First-principles data

Within PBE, orthorhombic Hf2Ti3C2N3 [Imm2] (-1% isotropic strain within the (001) plane) is found to have a cell volume per atom of 11 Å³ per atom. Co2CO [P-6m2] was studied in PBEsol+U, where its computed band gap E_g equals 0.0 eV. monoclinic PtZrSb2Br2 [Pm] was studied in LDA, where its DOS within ~0.2 eV of E_F equals 0.442 states/eV per atom. Within LDA, double perovskite Ba2NiMoO6 [Fm-3m] (at 4 GPa) is found to have a magnetic moment per atom of 0.2 μB per atom. trigonal Si6O [P-31m] was studied in rev-vdW-DF2, where its cell volume per atom equals 14 Å³ per atom. Within HSE03, rhombohedral TlScSe2 [R-3m] is found to have a computed band gap E_g of 0.8 eV. CsCl-type ZrCu (under biaxial strain of +3% in the (111) plane, other dimensions fixed) was studied in PBE (remark: doubtful), where its DOS within ~0.2 eV of E_F equals 1.230 states/eV per atom. Within PBEsol, rhombohedral CrAgS2 [R3m] is found to have a cell volume per atom of 17 Å³ per atom. Measurements on it find a volume of 17.93 Å³/atom (4 K, diffraction). Within PBEsol, fcc Co is found to have a DOS within ~0.2 eV of E_F of 1.135 states/eV per atom, a mean Fermi speed of 3.793 10⁵ m/s, a spin polarization P close to the Fermi level of -73.37 %, a Hill shear modulus of 119.1 GPa, a polycrystalline Young's modulus (Hill) of 307.7 GPa and a second-order elastic constant C11 of 341.9 GPa. In experiments on it, the Young's modulus is 199.7 GPa (β (fcc), 298 K) and the C11 is 225 GPa (298 K). In experiments on Co (P63/mmc), the shear modulus is 78.5 GPa (298 K). cubic GaAuRb2Cl6 [Fm-3m] was studied in PBEsol, where its mass per unit volume equals 4.229 g cm⁻³, its mean nearest-neighbour (NN) spacing equals 2.660 Å, its lattice constant a equals 10.07 Å and its mean first-shell distance at the Cl site equals 2.407 Å. Within PBE, hexagonal ordered Ge0.5Si0.5O2 [P6_3] (lattice parameters set to SnSiO4 values) is found to have a min. optical phonon freq. at Γ (imag. as negative) of 48.08 cm-1. orthorhombic Ru2ZrHfO8 [C222] was studied in SevenNet-l3i5 (machine-learned potential) (remark: not the ground state), where its min. optical phonon freq. at Γ (imag. as negative) equals 41.15 cm-1. Within PBE, half-Heusler PtTiGe is found to have a mass per unit volume of 9.763 g cm⁻³, a mean nearest-neighbour (NN) spacing of 2.593 Å, a lattice constant a of 5.988 Å and an average of the 4 shortest interatomic distances from the Ti site of 2.593 Å. When it is measured, a = 5.935 Å (powder, diffraction). orthorhombic ZnSiO3 [Pmn2_1] was studied in SevenNet-l3i5 (machine-learned potential) (remark: without LO-TO splitting), where its highest-frequency Γ mode without LO–TO splitting equals 1186 cm-1. Within LDA, tetragonal Cu3Ba2O4Cl2 [I4/mmm] (+0.75% shear deformation between [001] and [100]) is found to have a mean nearest-neighbour (NN) spacing of 2.255 Å, a distance from oxygen to the closest atom in its first coordination shell of 1.868 Å and a distance from oxygen to the furthest atom in its first coordination sphere of 1.913 Å. Within PET-OMat-S (machine-learned potential), tetragonal GaFeMo [I4mm] (remark: without LO-TO splitting) is found to have a highest-frequency Γ mode without LO–TO splitting of 256 cm-1. Within GFN1-xTB (tight binding), orthorhombic AlGa2As3 [Imm2] (+1.6% isotropic strain within the (001) plane) is found to have a strain-induced change in total energy of 2.875 meV per atom and a mean in-plane stress (negative in compression) of 1.182 GPa. Within PBEsol, an atomically thin sheet of Ge2MoCrTe6 (biaxially strained in plane by +2%) is found to have an electron affinity (EA) of 4.8 eV. Within PET-OMat-S (machine-learned potential), tetragonal Lu2AgGe2 [P4/mbm] is found to have a formation energy from the elements of -0.7 eV/atom. Within PBEsol, tetragonal ZrSrN2 [P4/nmm] (under an applied pressure of 20 GPa) (remark: doubtful) is found to have a conduction-band effective mass of 0.25 m_0. rhombohedral SnPbO3 [R32] was studied in PBEsol, where its cell volume per atom equals 15 Å³ per atom. In the lab, SnPbO3 (Fd-3m) shows a volume of 15.39 Å³/atom (diffraction). trigonal FeAgBaF6 [P-31c] was studied in PBE+U, where its maximum site-projected spin moment equals 4.430 Bohr magnetons. Within SCAN, tetragonal GeSi2 [I-4m2] (under biaxial strain of +1% in the (001) plane, other dimensions fixed) is found to have a strain-induced change in total energy of 2.684 meV per atom and a mean in-plane stress (negative in compression) of 2.068 GPa. rhombohedral FeSc2NaO6 [R-3] was studied in LDA, where its cell volume per atom equals 11 Å³ per atom. wurtzite HgTe [P6_3mc] was studied in PBEsol, where its cell volume per atom equals 36 Å³ per atom. In the lab, HgTe (F-43m) shows a volume of 33.70 Å³/atom (diffraction). Within PBE, Ga2AlN3 [Cm] (+3% uniaxial strain along [100]) is found to have a cell volume per atom of 12 Å³ per atom. Nb9Fe2Ni2Si [I4/mcm] was studied in PBE, where its maximum site-projected spin moment equals 1.380 Bohr magnetons. LiCoF4 [P21/c] (-3% uniaxial strain along [100]) was studied in r2SCAN (remark: not the ground state; without LO-TO splitting), where its highest-frequency Γ mode without LO–TO splitting equals 600 cm-1. Within PBEsol, rhombohedral Co3Pd2 [R-3m] is found to have a cell volume per atom of 12 Å³ per atom. rhombohedral Cd3Cu2P10 [R3m] (uniaxially strained by +0.5% along [1-100]) was studied in PET-OMat-S (machine-learned potential), where its cell volume per atom equals 20 Å³ per atom. B2 ScAg [Pm-3m] was studied in PET-OMat-S (machine-learned potential), where its longitudinal wave velocity of the polycrystalline aggregate equals 4.150 km s⁻¹, its transverse elastic wave velocity in the polycrystal equals 1.918 km s⁻¹ and its θ_D^el equals 235.8 K. cubic VYO3 [Pm-3m] was studied in r2SCAN (remark: not the ground state; doubtful), where its cell volume per atom equals 11 Å³ per atom. When VYO3 (Pnma) is measured, the volume is 11.14 Å³/atom (diffraction).